DFT results

[MEAM (force field)] Pt2Al3 [P-3m1], -2.4% biaxial strain in the (0001) plane, other dimensions held (remark: without LO-TO splitting): maximum zone-center phonon frequency (no LO-TO splitting) = 473 1/cm
[PET-OMAD-S (machine-learned potential)] monoclinic VTi3Si2Ge2 [No. 6] (remark: without LO-TO splitting): maximum zone-center phonon frequency (no LO-TO splitting) = 454 1/cm
[PBE+D4] InAlSb2 [P-4m2], +1.6% uniaxial strain along [001] (remark: without LO-TO splitting): maximum zone-center phonon frequency (no LO-TO splitting) = 312 1/cm
[GGA-PBE] CuPt-ordered InGaSb2 [R3m], -2.25% biaxial strain in the (0001) plane, other dimensions held (remark: without LO-TO splitting): maximum zone-center phonon frequency (no LO-TO splitting) = 205 1/cm
[LDA] cubic BiTe [No. 225], +0.5% biaxial strain in the (110) plane (remark: without LO-TO splitting): maximum zone-center phonon frequency (no LO-TO splitting) = 108 1/cm [observed: BiTe (P-3m1): highest zone-centre phonon 128 cm⁻¹ (film, Raman at room temperature)]
[MACE-MPA-0 (machine-learned potential)] tetragonal Ge3C [No. 115] (remark: doubtful: it relaxed to a cell whose proportions differ from the given one's by over 8%; without LO-TO splitting): maximum zone-center phonon frequency (no LO-TO splitting) = 478 1/cm
[r²SCAN] monoclinic LaTaO4 [No. 13], -0.5% uniaxial strain along [001] (remark: without LO-TO splitting): maximum zone-center phonon frequency (no LO-TO splitting) = 793 1/cm [observed: unstrained LaTaO4 (P21/c): highest zone-centre phonon 832 cm⁻¹ (polycrystal, 97.5% dense, infrared reflectivity fit)]
[GFN1-xTB (tight binding)] rhombohedral graphite (C) [R-3m], -1% biaxial strain in the (0001) plane (remark: without LO-TO splitting): maximum zone-center phonon frequency (no LO-TO splitting) = 1564 1/cm [observed: unstrained C (diamond, Fd-3m): highest zone-centre phonon 1332 cm⁻¹ (single crystal, T2g, Raman)]
[PET-OMat-S (machine-learned potential)] trigonal PtCuAl [No. 156] (remark: without LO-TO splitting): maximum zone-center phonon frequency (no LO-TO splitting) = 333 1/cm
[PET-OMat-S (machine-learned potential)] tetragonal MoTi3Nb2N6 [No. 123] (remark: without LO-TO splitting): maximum zone-center phonon frequency (no LO-TO splitting) = 592 1/cm
[r²SCAN] hexagonal NaHgP [No. 186] (remark: without LO-TO splitting): maximum zone-center phonon frequency (no LO-TO splitting) = 219 1/cm
[GGA-PBE] wurtzite BP [No. 186], +1% biaxial strain in the (0001) plane (remark: without LO-TO splitting): maximum zone-center phonon frequency (no LO-TO splitting) = 782 1/cm [observed: unstrained BP (zinc blende, F-43m): highest zone-centre phonon 794 cm⁻¹ (300 K, Raman scattering)]